Computed values

As measured, PtGa (P213) has a formation enthalpy of -114.6 kJ/mol (298 K, direct synthesis calorimetry). rev-vdW-DF2 gives PtGa (#166) an E_form of -0.48 eV/atom.

DFT-HSE06 gives Nb₇Ti (#139) a θD from elastic constants of 226.0 K.

DFT-HSE06 predicts that Cs₃Ag₂I (#123) (-3% strain applied along the [100] axis) has a calculated min. direct gap of 1.237 eV, a strain energy per atom of 2.043 meV/atom and a uniaxial stress σ (positive in tension) of -0.443 GPa.

HSE06+D3 gives As₂S₂Se (#166) (+1.5% biaxial strain parallel to (0001), zero out-of-plane strain) a me* of 0.19 m_0.

HSE06+BSE gives urea phase IV (CH₄N₂O) a binding energy of the lowest zero-momentum exciton of 2.934 eV, an energy of the first bright exciton of 5.044 eV and a RI at 589 nm (incl. excitons) of 1.706.

DFT-PBEsol gives K₈NaLi₃P₄ (#44) a calculated electronic band gap of 0.55 eV.

MACE-MPA-0 (machine-learned potential) gives Ti₃VCN (#38) an arithmetic mean of the Voigt and Reuss shear moduli of 96.69 GPa, a VRH Young's modulus of 250.8 GPa, a Poisson's ratio (Voigt–Reuss–Hill average) of 0.297, an isotropic aggregate VP of 8.179 km/s, a shear sound speed (polycrystalline) of 4.394 km/s and a θD from elastic constants of 634.7 K.

EAM (force field) gives Pt₂Ag (#63) an atomic volume of 15.1 Å³/atom.

DFT-PBEsol predicts that PtNiAl₂ (#225) has an average DOS within approximately ±0.4 eV of the Fermi level of 0.413 states/eV per atom.

DFT-HSE06 gives Ti2CuAl3 (P63/mmc) (remark: doubtful) an atomic volume of 15.2 Å³/atom.

r2SCAN+D3(BJ) gives Te₃Se₄ (#12) (P = 1.5 GPa) a cell parameter a of 12.49 Å, a cell length b of 3.850 Å, a lattice parameter c of 8.976 Å, a density of 5.827 g/cc, an average nearest-neighbor distance ⟨dNN⟩ of 2.699 Å and a shortest bond length from Se to its first coordination sphere of 2.501 Å.

PBE0@PBE gives GaAlSb₂ (#8) a calculated min. direct gap of 1.521 eV.

r2SCANh gives SrPbF₆ (#148) (at the lattice parameters of SrSnF₆) a calculated min. direct gap of 5.582 eV.

DFT-PBEsol predicts that Co₃Ga₂SnGe (#15) (nonmagnetic calculation) has an atomic volume of 13.8 Å³/atom.

DFT (LDA) predicts that Cd₂InVAs₄ (#82) (biaxial ε∥ = +1.5%, (001) plane) has an average DOS within approximately ±0.2 eV of the Fermi level of 0.217 states/eV per atom.

DFT (LDA) gives C14 PuOs₂ an average DOS within approximately ±0.4 eV of the Fermi level of 2.142 states/eV per atom, a spin polarization around the Fermi energy of 55.42 % and a largest local magnetic moment (spin contribution) of 4.344 μB.

DFT-HSE06 gives Zn2Si2P3Sb (C2) an average nearest-neighbor distance at the 4-coordinate Sb site of 2.557 Å.

Experiment gives unstrained CdSe (P63mc) a volume of 28.05 Å³/atom (diffraction). optB88-vdW gives wurtzite CdSe (P63mc) (+2.4% uniaxial strain along [1-100]) an atomic volume of 30.2 Å³/atom.

DFT-r2SCAN predicts that MnPtNi₂N (#123) (parallel spins) has a net magnetization of 0.99 μB/atom.

MACE-MPA-0 (machine-learned potential) gives hcp Ta (P63/mmc) an energy relative to the Pm3̄n phase of 275.4 meV/atom.

SevenNet-0 (machine-learned potential) predicts that Sc₂Zr₃N₄ (#164) has an E_form of -1.68 eV/atom.

DFT-HSE06 gives GaAl₄BP₆ (#8) (uniaxial strain ∥ [010]: +3%, transverse dimensions constant) a calculated electronic band gap of 1.81 eV.

WC predicts that HfMn2P2 (I4/mmm) has a calculated electronic band gap of 0.00 eV.

PBEsol+SOC gives K3CrO8 (I-42m) a net magnetization of 0.08 μB/atom.